Cs3Re2OCl10 (I4/mmm): theory against experiment

Volume
- calculated, r2SCAN+rVV10: 29.45 Å³/atom
- expt.: 29.91 Å³/atom (diffraction)